formula  space group  system  functional  result  lab value
Ag2HgPbS2Te2  C2  +2% uniaxial strain along [010]  r²SCAN  lattice parameter a 13.69 Å; lattice constant b 6.275 Å; cell length c 6.174 Å; density 6.570 g/cm³; average nearest-neighbour interatomic distance 2.607 Å; min. Pb–1NN distance 2.589 Å  -
orthorhombic PdCuAsSeS  Cmc2_1, #36  -  r²SCAN  lattice parameter a 3.844 Å; lattice constant b 16.19 Å; cell length c 5.989 Å; density 6.345 g/cm³; average nearest-neighbour interatomic distance 2.326 Å  -
tetragonal BaZnCd6  P4/mmm, #123  biaxially strained by +1% in the (110) plane  r²SCAN  lattice parameter a 4.695 Å; cell length c 9.374 Å; density 7.050 g/cm³; average nearest-neighbour interatomic distance 2.914 Å; min. Zn–1NN distance 2.791 Å; largest Zn–ligand distance in the first coordination shell 2.791 Å  -
Sr7In3O2  Cmmm  -  r²SCAN  lattice parameter a 5.129 Å; lattice constant b 25.47 Å; cell length c 5.267 Å; density 4.777 g/cm³; average nearest-neighbour interatomic distance 2.781 Å; min. In–1NN distance 3.339 Å  -
rhombohedral UCo3  R-3m, #166  biaxially strained by +3% in the (0001) plane  PBEsol  lattice parameter a 4.853 Å; cell length c 23.19 Å; density 13.11 g/cm³; average nearest-neighbour interatomic distance 2.474 Å; min. U–1NN distance 2.766 Å; largest U–ligand distance in the first coordination shell 3.242 Å  unstrained UCo3 (PuNi3 type, R-3m): a = 4.849, c = 24.317 Å (X-ray diffraction)
rhombohedral Nb2RuCo3  R-3m, #166  -  r²SCAN  lattice parameter a 4.767 Å; cell length c 12.04 Å; density 9.750 g/cm³; average nearest-neighbour interatomic distance 2.530 Å; min. Nb–1NN distance 2.798 Å; largest Nb–ligand distance in the first coordination shell 2.957 Å  -
orthorhombic NiCu5  Cmmm, #65  at 5 gigapascals  PBEsol  lattice parameter a 3.533 Å; lattice constant b 10.50 Å; cell length c 3.503 Å; density 9.622 g/cm³; average nearest-neighbour interatomic distance 2.469 Å  -
3R-NbS2  -  -  r2SCAN+D3(BJ)  lattice parameter a 3.332 Å; cell length c 18.18 Å; density 4.474 g/cm³; average nearest-neighbour interatomic distance 2.472 Å; shortest distance between niobium and a neighbouring atom 2.470 Å  a = 3.34, c = 17.86 Å, density 4.4 g/cm³ (rhombohedral, 298 K)
anticotunnite Li2O  -  -1.5% uniaxial deformation along [001]  HSE06  lattice parameter a 5.061 Å; lattice constant b 3.091 Å; cell length c 5.727 Å; density 2.215 g/cm³; average nearest-neighbour interatomic distance 1.927 Å; min. O–1NN distance 1.925 Å  unstrained Li2O (Fm-3m): density 2.01 g/cm³ (288 to 293 K)
tetragonal Zr2Nb2Ta4SiGe3  I4mm, #107  -0.8% uniaxial deformation along [001]  r²SCAN  lattice parameter a 5.380 Å; cell length c 14.67 Å; density 10.46 g/cm³; average nearest-neighbour interatomic distance 2.707 Å; min. Ge–1NN distance 2.696 Å; largest Ge–ligand distance in the first coordination shell 2.783 Å  -
rhombohedral ordered ScTe0.5S0.5  R3m, #160  -  r²SCAN  lattice parameter a 3.814 Å; cell length c 20.20 Å; density 4.886 g/cm³; average nearest-neighbour interatomic distance 2.679 Å; min. Te–1NN distance 2.950 Å; largest Te–ligand distance in the first coordination shell 2.982 Å  -
monoclinic ordered Ti0.5Zr0.5O2  C2/m, #12  -  r²SCAN  lattice parameter a 12.70 Å; lattice constant b 3.865 Å; cell length c 6.815 Å; density 4.206 g/cm³; average nearest-neighbour interatomic distance 1.914 Å; angle β between the conventional lattice vectors a and c 106.5 °  Ti0.5Zr0.5O2 (orthorhombic, Pbcn): density 5.15 g/cm³ (theoretical density from unit cell)
orthorhombic V2Pt3  Immm, #71  biaxially strained by +3% in the (100) plane  r²SCAN  lattice parameter a 2.672 Å; lattice constant b 3.941 Å; cell length c 14.24 Å; density 15.22 g/cm³; average nearest-neighbour interatomic distance 2.672 Å; min. Pt–1NN distance 2.672 Å  -
orthorhombic Zr2VN3  Immm, #71  +0.5% uniaxial deformation along [100]  PBEsol  lattice parameter a 3.144 Å; lattice constant b 4.463 Å; cell length c 9.316 Å; density 6.999 g/cm³; average nearest-neighbour interatomic distance 2.179 Å; min. Zr–1NN distance 2.195 Å  -
ZnAuSb  P63mc  -1.5% biaxial strain in the (0001) plane  PBEsol  lattice parameter a 4.247 Å; cell length c 8.099 Å; density 10.08 g/cm³; average nearest-neighbour interatomic distance 2.675 Å; min. Zn–1NN distance 2.637 Å; largest Zn–ligand distance in the first coordination shell 2.637 Å  -
CrB-type TaB  -  biaxially strained by +1% in the (001) plane  r²SCAN  lattice parameter a 3.315 Å; lattice constant b 8.780 Å; cell length c 3.139 Å; density 13.94 g/cm³; average nearest-neighbour interatomic distance 2.143 Å; min. Ta–1NN distance 2.405 Å  TaB (Cmcm): a = 3.28, b = 8.67, c = 3.15 Å (polycrystal, X-ray diffraction, on the paper's own axes); unstrained TaB (CrB type, Cmcm): density 14 g/cm³ (pycnometer)